Calculated properties

formula & space group & system & functional & remark & result & observed \\
\hline
ScPt5Si & P4/mmm & (111) surface & r2SCAN meta-GGA & - & WF 4.93 eV & - \\
Ba3Sb4 & Fdd2 & - & HSE06 hybrid DFT & - & calculated minimum direct band gap 0.98 eV; calculated E_g (with SOC) 0.72 eV & - \\
K2TlGdI6 & P21/c & - & r2SCAN meta-GGA & - & incompressibility 11 GPa & - \\
Zr2Se3 & C2/m & - & r2SCAN meta-GGA & - & ΔH_f -1.58 eV per atom & - \\
Sc7Mg5 & Cm & (20-1) surface & r2SCAN meta-GGA & - & r2SCAN E_ads(H2, molecular) -0.24 eV & - \\
spinel MgIn2S4 & - & neutral In vacancy & r2SCAN+rVV10 & - & total magnetic moment change ΔM upon vacancy formation 1 μB & - \\
powellite (CaMoO4) & - & - & r2SCAN+U, scaled to measurement & - & Mn²⁺ emission energy (r2SCAN+U) 2.24 eV & - \\
Ni3Sn-type La3Al & - & - & r2SCAN, from the elastic constants & - & longitudinal sound velocity v_l (polycrystalline average) 3.32 km/s; transverse elastic wave velocity v_t of the polycrystalline material 1.84 km/s; elastic Debye temperature 194 K & La3Al (Pm-3m): Debye temperature 160 K (single crystal, calorimetric, T^3 term of the low-temperature heat capacity in 5 T) \\
ordered BeSnAs0.5P1.5 & C2 & - & r2SCAN+rVV10 & - & mean atomic volume 20.3 Å^3/atom & - \\
KTa2Te4 & C2/m & (100) surface & r2SCAN meta-GGA & - & surface energy per unit area 0.22 J m⁻² & - \\
NaNbO3 & R3c & - & r2SCAN+rVV10 & - & theoretical density 4.60 g cm⁻³; ΔE vs. competing phases -51 meV atom⁻¹; cohesive energy 6.06 eV per atom & NaNbO3 (natroniobite): density 4.4 g/cm³ (natural mineral, specific gravity) \\
VCuAl2 & P4/mmm & (102) surface & r2SCAN+rVV10 & - & surface energy per unit area 1.49 J m⁻² & - \\
Rb2Mo(O2)4 & P21/c & - & r2SCAN+rVV10 & - & smallest energy separation to the next band among states near the valence band maximum 0.00 eV; effective hole mass m_h* along the direction of smallest mass 17.91 m0; m_h* along the heaviest direction 28.88 m0; energy separation between the VBM and the opposite-spin valence band edge 0.00 eV; splitting between the top two valence bands at the VBM 0.11 eV & - \\
KNdCdTe3 & Cmcm & (100) surface, against: water & band alignment (HSE06, as a correction to r2SCAN+rVV10) & a learned potential puts a cut that couldn't be used 0.06 J/m² lower & energy difference E_C − E(H⁺/H₂) at pH 7 (HSE06, vacuum scale) 1.02 eV; band-edge overpotential for oxygen evolution χ(O₂) at pH 7 (HSE06) -0.36 eV; limiting driving force for water splitting at pH 7 (HSE06) -0.36 eV & - \\
Li4Cu3Ni3Te2O16 & Cm & (100) surface & r2SCAN meta-GGA & - & surface energy per unit area 0.85 J m⁻² & - \\
Lu6Al2C & Fm-3m & - & r2SCAN+rVV10 & - & theoretical density 9.18 g cm⁻³; ΔE vs. competing phases 32 meV atom⁻¹; cohesive energy 5.15 eV per atom; electronic density of states at the Fermi level N(E_F) 0.70 per eV per atom & - \\
Y3ScO & Pm-3m & - & r2SCAN+rVV10 & - & largest atom-resolved magnetic moment 0.82 μB; volume magnetization μ_0M 0.00 T; magnitude of the spin polarization at the Fermi level 0.00 %; energetic preference for ferromagnetism over the lowest-lying alternative ordering -57 meV per magnetic atom & - \\
Ba24CuMo7O48 & P1 & - & r2SCAN meta-GGA & the magnetic order is undecided & net spin moment 0.01 μ_B/atom & - \\
ScAsTe & Pnma & (101) surface & r2SCAN+rVV10 & - & semi-local DFT electron affinity (EA) 3.99 eV; semilocal IP 4.32 eV & - \\
Zr5GaSn3 & P63/mcm & (0001) surface & r2SCAN meta-GGA & - & surface energy per unit area 1.70 J m⁻² & - \\
MnGe2Se4 & C2/m & - & HSE06+D3 & - & mean atomic volume 24.5 Å^3/atom & - \\
Y4AgTe & Pnma & neutral Te vacancy & r2SCAN+rVV10 & - & total magnetic moment change ΔM upon vacancy formation 2.8 μB & - \\
ordered Cu2SiTe0.125Se2S0.875 & Pm & - & r2SCANh & - & calculated E_g (with SOC) 1.75 eV; theoretical density 4.98 g cm⁻³; ΔE vs. competing phases 28 meV atom⁻¹ & - \\
Sr3Al2P4 & C2/c & - & an estimate of Ce³⁺'s light (r2SCAN+U ΔSCF and a learned potential's force constants) & - & estimated ΔE_Stokes(Ce³⁺) 0.16 eV; estimated FWHM of each of the two Ce³⁺ emission bands at 300 K 155 meV & - \\